Computed values

Compound & Symmetry & Method & Result & observed \\
\hline
zinc tantalum oxide (Zn$_4$Ta$_2$O$_9$) & #165 & HSE06 & computed smallest valence-to-conduction band separation at the same k-point 4.87 eV & - \\
Ba$_9$As$_2$Se$_6$ & #63 & HSE06 & computed smallest valence-to-conduction band separation at the same k-point 1.63 eV; computed E$_{gap}$ with SO coupling 1.61 eV & - \\
Sr$_3$Zn$_2$Sc$_2$As$_2$O$_5$ & #139 & HSE06 & computed smallest valence-to-conduction band separation at the same k-point 1.53 eV; computed E$_{gap}$ with SO coupling 1.43 eV & - \\
zinc molybdenum nitride (ZnMoN$_2$) & #186 & r²SCANh & computed smallest valence-to-conduction band separation at the same k-point 2.10 eV; computed E$_{gap}$ with SO coupling 0.76 eV; ρ$_{calc}$ 7.58 g/cc; energy relative to the most stable decomposition products 11 meV/atom & - \\
AgCuBeGeTe$_4$ & #82 & HSE06 & computed smallest valence-to-conduction band separation at the same k-point 1.43 eV; computed E$_{gap}$ with SO coupling 0.95 eV; ρ$_{calc}$ 5.83 g/cc; energy relative to the most stable decomposition products -3 meV/atom & - \\
Ga8Sn3O16 & P-3m1 & HSE06 & computed smallest valence-to-conduction band separation at the same k-point 2.93 eV & - \\
Pb$_2$Sb$_3$O$_9$Br & #147 & HSE06+D3 & computed smallest valence-to-conduction band separation at the same k-point 3.16 eV; computed E$_{gap}$ with SO coupling 2.67 eV; ρ$_{calc}$ 6.65 g/cc; energy relative to the most stable decomposition products 28 meV/atom & - \\
Rb4NiPtAs4 & C2/m & HSE06 & computed smallest valence-to-conduction band separation at the same k-point 1.43 eV; computed E$_{gap}$ with SO coupling 1.38 eV; ρ$_{calc}$ 4.89 g/cc; energy relative to the most stable decomposition products 2 meV/atom & - \\
cobalt gallium aluminum oxide (CoGaAl$_2$O$_6$) & #7 & HSE06 & computed smallest valence-to-conduction band separation at the same k-point 4.00 eV; computed E$_{gap}$ with SO coupling 3.95 eV & - \\
strontium lanthanum copper selenide (SrLaCuSe$_3$) & #62 & r2SCAN & computed smallest valence-to-conduction band separation at the same k-point 1.24 eV & - \\
CuInSeS & #24 & HSE06 & computed smallest valence-to-conduction band separation at the same k-point 1.07 eV; ρ$_{calc}$ 5.19 g/cc; energy relative to the most stable decomposition products 6 meV/atom & CuInSeS (alloy, I-42d): band gap = 1.2 eV \\
Sc$_2$HfGeSe$_6$ & #12 & r2SCAN & computed smallest valence-to-conduction band separation at the same k-point 1.80 eV & - \\
ZnGa$_3$ON$_3$ & #1 & HSE06 & computed smallest valence-to-conduction band separation at the same k-point 2.65 eV; computed E$_{gap}$ with SO coupling 2.65 eV & - \\
ruthenium zirconium germanide (Ru$_2$ZrGe) & #225 & HSE06 & computed smallest valence-to-conduction band separation at the same k-point 0.71 eV; computed E$_{gap}$ with SO coupling 0.61 eV & - \\
TiO$_2$ (titanium dioxide) & #11 & r2SCAN & computed smallest valence-to-conduction band separation at the same k-point 3.08 eV & TiO2 (anatase, I41/amd): smallest direct gap = 3.5 eV \\
Sr$_3$B$_8$O$_{13}$F$_4$ & #8 & HSE06 & computed smallest valence-to-conduction band separation at the same k-point 9.26 eV; computed E$_{gap}$ with SO coupling 8.89 eV & - \\